Calculated properties

crystal  symmetry  system  method  remark  result  lab value
Ge2BiAsSe5  Cm  -  r²SCAN  without LO-TO splitting  ω_max(Γ) 236 cm-1  -
Mn3 Nb2 Ti1  P4/mmm  +1% axial strain in the [100] direction  r²SCAN  without LO-TO splitting  ω_max(Γ) 306 cm-1  -
LaNiSb  F-43m  -  GGA-PBEsol  doubtful  ε(0) 24.2  -
C1 Si3  Pmn21  -1% (100) biaxial strain  GFN1-xTB (tight binding)  -  calculated energy gap 0.00 eV  -
wolframite-type nickel molybdate  -  -1.2% axial strain in the [100] direction  PBEsol+DMFT  not the ground state  largest long-lived d-shell local moment in the paramagnetic state 1.834 μ_B; maximum instantaneous local moment of a d shell 1.885 μ_B  -
RbGaGeBr6  P312  -  GGA-PBEsol  -  average high-frequency dielectric constant 3.746; long-wavelength index of refraction (isotropic average) 1.935  -
Co1 Ni2 Ta1  Fmmm  -  r²SCAN+rVV10  -  calculated energy gap 0.00 eV  -
Ge1 H1 K1 O2  Cmcm  -  GGA-PBEsol  -  average electron effective mass 0.80 m_0  -
A15 Nb3Ir  -  +0.5% (001) biaxial strain  r²SCAN+SOC  -  density of states within about 0.2 eV of the Fermi energy 0.570 states/eV per atom; total energy per atom referenced to zero strain 1.309 meV atom⁻¹; direction-averaged in-plane stress σip (positive for tension) 2.472 GPa  -
Ca1 Mg1 Te2  P-4m2  -  HSE  -  calculated energy gap 3.18 eV  -
Al3 Cu2 Ni1 Y2 Zr1  Amm2  -  SevenNet-l3i5 (machine-learned potential)  -  frequency of the lowest Γ-point optical mode (negative values denote imaginary frequencies) 101.0 cm-1  -
LiAgB2Te4  I-4  -  vdW-DF3-opt1  -  cell volume per atom 23.3 Å^3/atom  -
Si5 Ti3  P-62m  -  MACE-MPA-0 (machine-learned potential)  -  cell volume per atom 14.7 Å^3/atom  -
Fe3 Ni1 Ti8  P422  lattice parameters set to Zr8Fe3Ni values  r²SCAN  -  frequency of the lowest Γ-point optical mode (negative values denote imaginary frequencies) 38.51 cm-1  -
rhombohedral boron nitride  -  -0.75% (0001) biaxial strain  r²SCAN+rVV10  -  lattice parameter a 2.483 Å; lattice parameter c 9.675 Å; mass density 2.393 g cm⁻³; average distance from each atom to its closest neighbor 1.434 Å; shortest B nearest-neighbour distance 1.434 Å; distance from boron to the furthest atom in its first coordination sphere 1.434 Å  unstrained BN (r-BN, R3m): a = 2.504, c = 10.01 Å; unstrained BN (rhombohedral, R3m): density 2.25 g/cm³
B1 Ga2 P3  Imm2  -  r²SCAN  without LO-TO splitting  ω_max(Γ) 691 cm-1  -
AgAuInAlS2Se2  C2  -  MACE-MPA-0+D3(BJ) (machine-learned potential)  -  maximum zone-centre phonon frequency ω_max of the modelled cell 388.9 cm-1  -
Cd5 Mg1 S4 Te2  Pmm2  -  GGA-PBEsol  doubtful  ε(0) 10.3  -
Au1 Ni1 Sn1  I4/mmm  -  r²SCAN+rVV10  -  cell volume per atom 17.0 Å^3/atom  -
Cu6 Nb1 Ti2  P6/mmm  -  mBEEF  -  cell volume per atom 13.1 Å^3/atom  -
Mo2Ir  I4/mmm  -  r²SCAN  -  cell volume per atom 15.2 Å^3/atom  -
Co1 Rh4 Ti5  P4/mmm  -  GGA-PBEsol  doubtful: the cell is unstable against strain in DFT  elastic stiffness coefficient c11 190.8 GPa; elastic stiffness coefficient c12 245.9 GPa; elastic stiffness coefficient c13 176.0 GPa; elastic stiffness coefficient c33 269.5 GPa; elastic stiffness coefficient c44 56.01 GPa  -
Ti3Ag  P63/mmc  -  EAM (force field)  -  cell volume per atom 18.0 Å^3/atom  Ti3Ag (P4/mmm): volume 17.31 Å³/atom (diffraction)
Ca1 Ge2 Ir1 Ru1  I-4m2  lattice parameters set to CaCoRuGe2 values  GGA-PBEsol  -  frequency of the lowest Γ-point optical mode (negative values denote imaginary frequencies) 116.8 cm-1  -